At the SevenNet-0 (machine-learned potential) level, Zn₂Li₄SiGeO₈ in Pm shows a formation energy of -2.11 eV per atom.

At the LDA level, Sb6SeTe8 in Cm (remark: doubtful: it includes the strain energy of another functional's geometry) shows a formation energy of -0.11 eV per atom.

At the LDA level, ScCuSe₂ in I4̄2d (remark: doubtful: it includes the strain energy of another functional's geometry) shows a formation energy of -0.92 eV per atom.

According to SevenNet-0 (machine-learned potential), TaNbAs2O10 in P4mm has a formation energy of -1.96 eV per atom.

In the lab, YTaO4 (M' monoclinic, P2/c) shows a formation enthalpy of -2067 kJ/mol (powder, 298 K, oxide melt solution calorimetry with literature oxide enthalpies). According to PBE, YTaO4 in I-4m2 has a formation energy of -3.20 eV per atom.

At the PET-OMat-S+D3(BJ) (machine-learned potential) level, BiSbSeTe₂ in R3m shows a formation energy of -0.25 eV per atom.

According to PBE, TlErSeTe in R3m has a formation energy of -1.14 eV per atom.

At the MACE-MPA-0 (machine-learned potential) level, Sn₈Se₃S₅ in Cm (remark: doubtful: it includes the strain energy of another functional's geometry) shows a formation energy of -0.44 eV per atom.

At the PET-OMat-S (machine-learned potential) level, IrSe2 in C2/m shows a formation energy of -0.30 eV per atom.

At the PBE level, L10 CoPt in P4/mmm (remark: doubtful: it includes the strain energy of another functional's geometry) shows a formation energy of -0.06 eV per atom.

At the PBE level, Y₄PN₃ in Pm3̄m shows a formation energy of -1.43 eV per atom.

According to PBEsol, SrPbZrTiO6 in Pm (remark: doubtful: it includes the strain energy of another functional's geometry) has a formation energy of -2.85 eV per atom.

According to r2SCAN, Ti3Cr2N5 in R-3m (remark: not the ground state; doubtful: it includes the strain energy of another functional's geometry) has a formation energy of -1.48 eV per atom.

In the lab, In2O3 (Ia-3) shows a formation enthalpy of -925.27 kJ/mol (298 K). At the PBE level, In₂O₃ (indium oxide) in C2/m (remark: doubtful: it includes the strain energy of another functional's geometry) shows a formation energy of -1.46 eV per atom.

At the MACE-MPA-0 (machine-learned potential) level, BiTi₂LaO₆ in Pmm2 shows a formation energy of -2.82 eV per atom.

According to MACE-MPA-0 (machine-learned potential), IrRuNa₄O₆ in C2 has a formation energy of -1.40 eV per atom.